Simulation summary

- fcc Fe (space group Fm-3m): r2SCAN meta-GGA net magnetic moment μ 2.8 μ_B/atom [experiment: Fe (fcc, Fm-3m): saturation moment per atom 2.5 μB (film, metastable fcc, epitaxial, high-spin, lattice constant 3.65 A)]
- orthorhombic Cr2N5Nb2Zr (space group Imm2): r2SCAN meta-GGA (remark: not the ground state) net magnetic moment μ 0.6 μ_B/atom
- cubic BaMgO6ReSr (space group F-43m): DFT-LDA net magnetic moment μ 0.0 μ_B/atom
- LaMnFeGe2 (space group I-4m2), +4.5% uniaxial strain along [110]: RPBE net magnetic moment μ 0.9 μ_B/atom
- Co5Pd (space group R32), -3% uniaxial strain along [1-100]: DFT-LDA net magnetic moment μ 1.4 μ_B/atom
- cubic GeMnNiPt (space group F-43m): GGA-PBE net magnetic moment μ 1.0 μ_B/atom
- tetragonal O6Pb2RuTi (space group I4/m), keeping the Pb2RuSnO6 lattice: GGA-PBEsol net magnetic moment μ 0.2 μ_B/atom
- trigonal CoCu (space group P-3m1), keeping the RhCo lattice: GGA-PBEsol net magnetic moment μ 0.0 μ_B/atom
- hexagonal Co3Ir (space group P-6m2), +2% (0001) biaxial strain: GGA-PBE net magnetic moment μ 1.3 μ_B/atom
- cubic Mn2TlV (space group Fm-3m), keeping the VMn2Al lattice: GGA-PBEsol (remark: doubtful) net magnetic moment μ 0.4 μ_B/atom
- orthorhombic FeIrP (space group Amm2): RPBE net magnetic moment μ 0.7 μ_B/atom
- rhombohedral CdCuO2 (space group R3m): GGA-PBE net magnetic moment μ 0.1 μ_B/atom
- hexagonal ReSe4Ti (space group P-6m2): PBE+D3(BJ) net magnetic moment μ 0.1 μ_B/atom
- tetragonal AgAl2Co2 (space group I4/mmm): GGA-PBE (remark: doubtful) net magnetic moment μ 0.5 μ_B/atom
- hexagonal MnTe (space group P63/mmc), +2.4% (0001) biaxial strain: DFT-LDA net magnetic moment μ 0.9 μ_B/atom
- cubic NiSiV (space group F-43m): r2SCAN meta-GGA net magnetic moment μ 0.3 μ_B/atom
- rhombohedral C5Si2TiV2 (space group R3m), keeping the TiMo2Si2C5 lattice: MS2 net magnetic moment μ 0.1 μ_B/atom
- L12 Ni3Fe (space group Pm-3m), at 7.5 GPa: DFT-LDA net magnetic moment μ 1.1 μ_B/atom [experiment: Fe0.25Ni0.75 (Pm-3m) at ambient pressure: saturation moment per atom 1.22 μB (single crystal, 300 K, atomically ordered, volume magnetization)]
- orthorhombic Ba2Co3KO6 (space group Fmm2): PBE+U net magnetic moment μ 0.2 μ_B/atom
- FePd (space group Pm-3m): GGA-PBE (remark: not the ground state) net magnetic moment μ 1.7 μ_B/atom [experiment: FePd (disordered fcc, Fm-3m): saturation moment per atom 1.5 μB (298 K, atomically disordered)]
- tetragonal Ba2O6RuZr (space group P4/mmm): vdW-DF-C09 net magnetic moment μ 0.0 μ_B/atom
- L10 FeNi: vdW-DF-cx net magnetic moment μ 1.6 μ_B/atom [experiment: FeNi (alloy, Fm-3m): saturation moment per atom 1.64 μB (magnetic induction)]
- Heusler GeMnRh2: WC net magnetic moment μ 1.2 μ_B/atom [experiment: saturation moment per atom 1.07 μB (L21, spontaneous magnetisation at 4.2 or 5 K)]
- cubic CoTa (space group Pm-3m): SCAN (remark: not the ground state) net magnetic moment μ 0.9 μ_B/atom
- rhombohedral AsBiFe2O6 (space group R3), (10-11)-layered antiferromagnetic order: PBE+U net magnetic moment μ 0.0 μ_B/atom
- LiFeAs2O7 (space group C2): GGA-PBEsol net magnetic moment μ 0.5 μ_B/atom
- trigonal MnOSZn (space group P3m1): GGA-PBE net magnetic moment μ 1.2 μ_B/atom
- trigonal Bi6Co2NiO18 (space group P321): PBE+U net magnetic moment μ 0.2 μ_B/atom
- orthorhombic CuGaO2 (space group Cmmm), starting from Cmmm polymorph 1: r²SCAN+D3(BJ) net magnetic moment μ 0.0 μ_B/atom
- monoclinic O9Sn2V3 (space group Cc): PBE+U net magnetic moment μ 0.1 μ_B/atom
- orthorhombic FeO4Sb (space group F222), +1.6% (100) biaxial strain: r2SCAN meta-GGA net magnetic moment μ 0.0 μ_B/atom
- tetragonal MoTi (space group P4/mmm): GGA-PBEsol net magnetic moment μ 0.0 μ_B/atom